Simulation summary

TiNbMn4 in P63mc
functional: PET-OMat-S (machine-learned potential)
bulk modulus K: 185 GPa

TiGeSi2N4O2 in #1
functional: SevenNet-l3i5 (machine-learned potential)
bulk modulus K: 108 GPa

SnGeSTe in #160
functional: PET-MAD-S 1.6 (machine-learned potential)
remark: doubtful: it relaxed to a cell whose proportions differ from the given one's by over 8%
bulk modulus K: 26 GPa

LaPd2Zn in #194
functional: MACE-MPA-0 (machine-learned potential)
bulk modulus K: 75 GPa

ScCu2N2I in #187
functional: PBEsol
bulk modulus K: 111 GPa

KRb3Bi8 in #115
functional: PET-MAD-S 1.6 (machine-learned potential)
bulk modulus K: 29 GPa

In2AlGaP2As2 in #42
functional: PET-MAD-S 1.6+D3(BJ) (machine-learned potential)
bulk modulus K: 68 GPa

TaNbN2 in #187
functional: LDA
bulk modulus K: 367 GPa

Y5InN6 in C2/m
functional: PET-OMAD-S+D3(BJ) (machine-learned potential)
bulk modulus K: 170 GPa

GaAl3As2P2 in Pm
functional: SevenNet-0 (machine-learned potential)
bulk modulus K: 78 GPa

HfTiGe2Si2 in #22
functional: PBE
bulk modulus K: 124 GPa

3R-MoS2
functional: PET-MAD-S 1.6+D3(BJ) (machine-learned potential)
bulk modulus K: 60 GPa
lab value: bulk modulus = 49 GPa (3-layer polytype, powder, 300 K, synchrotron X-ray diffraction)

IrCuAl4 in #97
functional: MACE-MPA-0 (machine-learned potential)
bulk modulus K: 153 GPa

Zr4CN3 in C2/m
functional: SevenNet-0 (machine-learned potential)
bulk modulus K: 238 GPa

Fe2Cu4PtNi in #38
functional: EAM (force field)
bulk modulus K: 139 GPa

Pt2SSeTe2 in #6
functional: PBE+D3(BJ)
bulk modulus K: 76 GPa